Computed values

Q: What does r2SCAN+rVV10 give for Sc5Ti6B10C6 (P-3m1, no. 164)?
A: The bulk modulus is 221 GPa.

Task: estimate the DFT-r2SCAN result for PbHfO4 (P2_12_12, no. 18).
Answer: bulk modulus 139 GPa

Q: What does DFT-r2SCAN give for PbHf2O6 (P4_2/mnm, no. 136)?
A: The bulk modulus is 195 GPa.

Task: estimate the DFT-r2SCAN result for Ga2Ti2O7 (C2/m).
Answer: bulk modulus 155 GPa

Q: What does DFT-r2SCAN give for Sr7In3O2 (Cmmm, no. 65)?
A: The bulk modulus is 40 GPa.

Q: What does DFT-r2SCAN give for GeSi2O6 (C2, no. 5)?
A: The bulk modulus is 42 GPa.

Task: estimate the DFT-r2SCAN result for Be3Ga8GeSi2B2As16 (P-4, no. 81).
Answer: bulk modulus 82 GPa

Q: What does DFT-r2SCAN give for Na4Sr4ZrTiO10 (P4)?
A: The bulk modulus is 74 GPa.

Task: estimate the DFT-r2SCAN result for B2 ScAl (Pm-3m).
Answer: bulk modulus 82 GPa

Q: What does r2SCAN+rVV10 give for La2H4Br (R-3m)?
A: The bulk modulus is 59 GPa.

Q: What does DFT-r2SCAN give for Cr5B6 (Cmmm)?
A: The bulk modulus is 284 GPa.

As measured, Ge (Fd-3m) has a bulk modulus of 77.2 GPa (isothermal).
Task: estimate the DFT-r2SCAN result for germanium-I.
Answer: bulk modulus 71 GPa

Task: estimate the DFT-PBEsol result for VCr2C2 (Cmcm).
Answer: bulk modulus 317 GPa

Task: estimate the DFT-r2SCAN result for HoCoNi2Be2 (Cmmm, no. 65).
Answer: bulk modulus 142 GPa

Q: What does DFT-r2SCAN give for tungsten trioxide (P2_1/c, no. 14)?
A: The bulk modulus is 47 GPa.

When TaB (Cmcm) is measured, the bulk modulus is 302 GPa (compression measurement).
Task: estimate the DFT-r2SCAN result for tantalum monoboride (Fm-3m, no. 225).
Answer: bulk modulus 264 GPa

Q: What does DFT-r2SCAN give for BiScHf2O8 (P2)?
A: The bulk modulus is 167 GPa.

Task: estimate the DFT-r2SCAN result for ThNi2RuBe2 (Cmmm).
Answer: bulk modulus 163 GPa

Task: estimate the r2SCAN+rVV10 result for tellurium trioxide (Im-3, no. 204).
Answer: bulk modulus 137 GPa

Task: estimate the DFT-r2SCAN result for ZrNb3Re4 (Im-3m).
Answer: bulk modulus 258 GPa

When ZrN (Fm-3m) is measured, the bulk modulus is 216 GPa (single crystal, from measured single-crystal elastic constants).
Q: What does DFT-r2SCAN give for rock-salt zirconium nitride?
A: The bulk modulus is 264 GPa.

Task: estimate the DFT-r2SCAN result for Ti5SnN2 (Cmmm, no. 65).
Answer: bulk modulus 168 GPa

Task: estimate the DFT-r2SCAN result for Mg7Zn8In5N5S15 (Pmc21).
Answer: bulk modulus 81 GPa

Task: estimate the DFT-r2SCAN result for HfZrSi (Fmmm, no. 69).
Answer: bulk modulus 140 GPa